PBE+D3(BJ) gives AlGa2P2As (space group I-4m2) a hole mass (harmonic mean over directions) of 0.223 m_e.
PET-OMAD-S (machine-learned potential) predicts that HfNbC2 (hafnium niobium carbide) (space group P-6m2) has a shear modulus (Hill average) of 68.20 GPa, a Young's modulus (Hill average) of 186.4 GPa, an elastic constant C11 of 407.0 GPa, an elastic constant C12 of 121.6 GPa, an elastic constant C13 of 118.3 GPa and an elastic constant C33 of 594.3 GPa.
DFT-PBEsol predicts that GaAlSb2 (gallium aluminum antimonide) (space group P-4m2) has a volume of 29.0 Å³ per atom.
PBE0@PBE gives fluorite CdF2 (space group Fm-3m) (at 6 GPa) a theoretical band gap of 6.08 eV. Experiment gives CdF2 (cubic fluorite, Fm-3m) at ambient pressure a band gap of 8.0 eV.
DFT-PBEsol gives L12 PtCu3 (at 3 GPa) (remark: without LO-TO splitting) a highest zone-center phonon of 248 cm⁻¹.
revPBE gives Cu3Au-type ZrIr3 a density of states within about 0.2 eV of the Fermi level of 0.725 states/eV per atom and a mean Fermi velocity of 4.928 10⁵ m/s.
DFT-PBEsol predicts that β-silicon carbide (+1% uniaxial strain along [110]) has a volume of 10.5 Å³ per atom. In the lab, unstrained SiC (F-43m) shows a volume of 10.35 Å³/atom (diffraction).
rev-vdW-DF2 predicts that KSnSb (potassium tin antimonide) (space group P63mc) has a lowest optical phonon at the zone centre (negative if imaginary) of 33.36 cm⁻¹.